| crystal | space group | system | functional | remark | result | experimental value |
|---|---|---|---|---|---|---|
| rhombohedral silver bismuth sulphide (AgBiS2) | R-3m | - | r2SCAN | without LO-TO splitting | highest optical phonon frequency at Γ 252 cm⁻¹ | - |
| rhombohedral BaCaPBr | R3m | - | at 0 K, r²SCAN+rVV10 | - | largest linear electro-optic coefficient at constant strain 5.46 pm/V; maximum clamped electro-optic figure of merit n³r 67.6 pm/V; maximum clamped EO figure of merit n³r/ε_r (ε_r in the field direction) 5.42 pm/V | - |
| tetragonal Zr3In | I4/mmm | - | r2SCAN | - | smallest principal plasma frequency 2.29 eV; maximum plasma frequency over all directions 4.21 eV; root-mean-square Fermi speed ⟨v_F²⟩^(1/2) 3.69 10⁵ m/s; ρλ 14.6 10⁻¹⁶ Ω m²; minimum ρλ over the transport axes 11.4 10⁻¹⁶ Ω m²; resistivity × electron MFP, worst axis 33.3 10⁻¹⁶ Ω m² | - |
| tetragonal BaTiO2S | P4mm | - | r2SCAN | - | net magnetic moment μ 0.0 μB per atom | - |
| tetragonal Pb2OF2 | P-4m2 | - | r2SCAN | - | V/N 19 Å^3/atom | Pb2OF2 (P42/nmc): volume = 19.02 Å³/atom (diffraction) |
| cubic PaOs2 | Fd-3m | - | r2SCAN | - | V/N 18 Å^3/atom | - |
| K2AgNbO4 | Pmm2 | - | r2SCAN | - | net magnetic moment μ 0.0 μB per atom | - |
| monoclinic K3P4F3 | P2/m | - | an optimally tuned hybrid | - | calculated band gap 2.3 eV | - |
| rhombohedral AuSiP | R3m | - | r²SCAN with spin-orbit coupling | - | r2SCAN VBM valley splitting 0.000 meV | - |
| LuCuAl | P-62m | - | r²SCAN+rVV10 | - | formation enthalpy -0.5 eV per atom | - |
| PbHfO3 | Ima2 | - | r2SCAN | - | formation enthalpy -2.8 eV per atom | - |
| monoclinic KLiP2O6 | P21/c | - | r²SCAN+rVV10 | - | lowest zone-center optical phonon frequency 18 cm⁻¹; highest Γ-point phonon frequency including LO–TO splitting 1337 cm⁻¹ | - |
| hexagonal Tl2Si4O9 | P63/m | - | r2SCAN | - | hole effective mass in the heaviest direction 2.01 mₑ; separation ΔE between the top valence band and the next lower band at the hole band edge 0.14 eV; minimum CB to CB+1 separation ΔE_min around the CBM 0.81 eV; smallest energy separation to the next band among states near the valence band maximum 0.06 eV; magnitude of the exchange splitting of the conduction band edge 0.00 eV; absolute VBM offset between spin channels 0.00 eV | - |
| cubic caesium iodate (CsIO3) | I-43m | - | HSE06 | - | calculated band gap 4.2 eV | CsIO3 (R3m): band gap = 4.2 eV (powder) |
| orthorhombic Ti5NbCuGe | Pmm2 | - | r2SCAN | - | net magnetic moment μ 0.0 μB per atom | - |
| NaMg2Se2Cl | Cmc21 | - | r²SCAN, for one domain at 0 K | - | unsigned longitudinal piezoelectric modulus d in the c direction 18.2 pC/N | - |
| monoclinic NbOCl3·H2O | P21/m | - | r2SCAN | - | calculated band gap 3.3 eV | - |
| monoclinic OsPdAs4 | Pc | - | r²SCAN+rVV10 | - | density 9.24 g/cm³; E_coh 4.51 eV per atom | - |
| YOs4P12 | Im-3 | - | PBEsol, Reuss's bound at 300 K | - | Reuss lower bound on the bulk modulus at T = 300 K from GGA-PBEsol 182.9 GPa | bulk modulus = 189 GPa (filled skutterudite) |
| monoclinic CaMnCdP2 | P21/m | - | r²SCAN+rVV10 | - | hole effective mass in the heaviest direction 1.86 mₑ; separation ΔE between the top valence band and the next lower band at the hole band edge 0.09 eV; minimum CB to CB+1 separation ΔE_min around the CBM 0.00 eV; smallest energy separation to the next band among states near the valence band maximum 0.03 eV; magnitude of the exchange splitting of the conduction band edge 0.00 eV; absolute VBM offset between spin channels 0.00 eV | - |
| hexagonal SrSb | P63/mmc | - | r2SCAN | - | formation enthalpy -1.1 eV per atom | - |
| Y3Ge5 | P-62m | - | PBEsol with the coupling to phonons | - | Sommerfeld coefficient 11.72 mJ/(mol K²) | - |
| LiGeAs | R3m | - | HSE06+D3 | - | calculated band gap 0.0 eV | - |
| orthorhombic Ge2N3H | Cmc21 | - | r²SCAN+rVV10 | - | formation enthalpy -0.3 eV per atom | - |
| demicheleite-(Cl) (BiSCl) | Pnma | - | r²SCAN+rVV10 | - | calculated Kane energy parameter of the lowest vertical band-to-band transition 0.00 eV; calculated energy of the absorption threshold above the fundamental gap 0.41 eV | - |
| triclinic Hg2SnCl6 | P1 | - | r²SCAN+rVV10 | - | calculated band gap 2.5 eV | - |
| hexagonal YHSe | P-6m2 | - | HSE06 | - | calculated smallest direct gap 2.73 eV | - |
| cubic NH4BF4 | F-43m | element: B, hole: half | r²SCAN, with half a hole | - | B K-edge energy at the first inflection point in the half-core-hole approximation 200.10 eV; energy of the first B K-edge XANES peak in the half-core-hole approximation 202.90 eV; σ_abs at the first B K-edge peak (0.5 core hole) 13.312 Mb; energy of the strongest B K-edge peak with a half core hole 202.90 eV | - |
| trigonal Ba2Pd4Sb2Se | P-3m1 | - | r2SCAN | - | solar absorption efficiency of a flat surface 51 %; −Re(ε)/Im(ε) at a wavelength of 633 nm 0.00; power reflection coefficient at 633 nm 48 %; visible light transmittance of a film 10 nm thick 51 %; absolute reflectance anisotropy between polarizations at 633 nm 0 points; mean imaginary relative permittivity ε″ due to interband transitions in the 800–2500 nm range 17.7 | - |
| hexagonal LiBa2Cd2As3 | P63/mmc | - | HSE06 | - | calculated band gap 1.0 eV | - |
| orthorhombic CaErGa | Pnma | - | r2SCAN | 4f moments left out | net magnetic moment μ 0.0 μB per atom | - |
| BaMgBi2 | I4/mmm | wavelength: 633, thickness: 10 | r2SCAN | - | minimum plasma energy over polarizations 0.20 eV; optical transmission window width above the lowest-energy plasmon 0.00 eV; power reflection coefficient at 633 nm 23 %; −Re(ε)/Im(ε) at a wavelength of 633 nm 0.00; CIE L* 61; colour coordinate a* -2 | - |